Measurements on unstrained ZnI2O6 (P21) find an optical gap of 3.9 eV (at room temperature, by optical absorption). PBE0@PBE predicts that ZnI2O6 (P2_1) ((001) plane strained biaxially by +1.5%) has a calculated electronic band gap of 5.52 eV.

DFT-r2SCAN predicts that KScAg4O4 (I-4m2) (at 10 GPa) (remark: doubtful) has a directionally averaged hole effective mass (harmonic mean) of 1.591 m₀.

PET-OMAD-S (machine-learned potential) gives LiPt6Cd (P4/mmm) a lowest q = 0 optical phonon frequency ν_opt (minus sign if imaginary) of 76.24 cm-1.

DFT-PBE predicts that Sc5N4P (R-3m) (+4.5% biaxial strain in the (11-20) plane, other dimensions held) has a calculated electronic band gap of 0.00 eV.

SevenNet-l3i5 (machine-learned potential) predicts that Ca6SiGeO2 (Imm2) has an average volume per atom of 21.3 Å³ per atom.

DFT-PBEsol gives Li2InV (P6_3/mmc) (P = 2 GPa) a density of states within about 0.2 eV of the Fermi energy of 0.821 states/eV per atom, a spin polarisation of the electronic states near the Fermi level of 43.96 % and a highest spin magnetic moment among all atomic sites of 2.344 Bohr magnetons.

DFT-PBEsol predicts that Pb2ZrTiO6 (P4mm) (+1.6% biaxial strain in the (001) plane) has a strain component in the direction normal to (001) of -2.168 %.

When InAs (cubic, F-43m) at ambient pressure is measured, the band gap is 0.36 eV (300 K). DFT-HSE06 gives InAs (F-43m) (P = 3 GPa) a calculated smallest direct gap of 0.757 eV.